First-principles data

Within DFT (PBEsol), CaHfN2 (#141) is found to have a V/N of 12.6 Å³/atom.
Within DFT (PBEsol), Rb3TlCl4 (#139) is found to have a single-crystal elastic constant C13 of 6.22 GPa, a single-crystal elastic constant C33 of 42.03 GPa, a single-crystal elastic constant C44 of 4.71 GPa, a VRH Poisson's ratio of 0.301, a longitudinal wave speed cL in a polycrystal of 2.821 km/s and a transverse wave speed cT in a polycrystalline solid of 1.506 km/s.
MgVO3 (#63) was studied in HISS, where its V/N equals 13.7 Å³/atom. When MgVO3 (Cmmm) is measured, the volume is 13.88 Å³/atom (diffraction).
CaZrCo2 (#123) (on the lattice of CaZrIr2) was studied in HLE17, where its net magnetic moment μ equals 0.24 Bohr magnetons per atom.
MgMoO4 (C2/c) was studied in DFT (PBEsol) (remark: doubtful), where its electron effective mass m* equals 4.62 m0.
Within DFT (PBEsol), CdGa2SiO6 (R3) is found to have a single-crystal elastic constant C44 of 54.04 GPa, a frequency of the highest optical mode at Γ in the computed cell of 727.3 cm-1, a VRH Poisson's ratio of 0.337, a longitudinal wave speed cL in a polycrystal of 6.939 km/s, a transverse wave speed cT in a polycrystalline solid of 3.441 km/s and a Debye characteristic temperature from elastic data of 534.1 K.
HfIr (#51) was studied in DFT (PBEsol) (remark: without LO-TO splitting), where its top zone-centre optical mode equals 164 cm-1.
SrSn2Te3 (P-3m1) was studied in rev-vdW-DF2, where its V/N equals 35.0 Å³/atom.
BaPt2As (#122) (at 1.5 GPa) was studied in BEEF-vdW, where its computed E_gap equals 0.00 eV.
Nb6RuAlC4 (#187) was studied in r2SCAN meta-GGA, where its ρ equals 7.658 g/cm^3, its average nearest-neighbor distance ⟨dNN⟩ equals 2.293 Å, its unit-cell edge length a equals 3.120 Å, its length of lattice vector c equals 18.87 Å and its mean radius of the first coordination shell around the niobium site equals 2.208 Å.
Within r2SCAN meta-GGA, Al3Ni2 (#71) is found to have a first-shell Al bond distance (max.) of 3.083 Å.
Within r2SCAN meta-GGA, In2GaN3 (#44) (remark: without LO-TO splitting) is found to have a top zone-centre optical mode of 630 cm-1.